Calculated properties

HISS gives MgNb₂O₆ (magnesium niobate) in Amm2 (on the lattice of MgV2O6) a calculated minimum vertical band gap of 5.888 eV. Experiment gives unstrained MgNb2O6 (Pbcn) an optical gap of 4.2 eV (single crystal, 15 K, optical absorption edge).

optB86b-vdW gives MgSiO₃ (magnesium metasilicate) in C2/m a calculated minimum vertical band gap of 5.073 eV. Measurements on MgSiO3 (enstatite, Pbca) find a band gap of 8.8 eV (300 K, normal-incidence specular reflectance).

HSE06 predicts that InGa₂B₂P₅ in R3m (at 1.5 GPa) has a calculated minimum vertical band gap of 1.053 eV.

HSE06 predicts that AlS (aluminum monosulfide) in R-3m has a calculated minimum vertical band gap of 3.317 eV.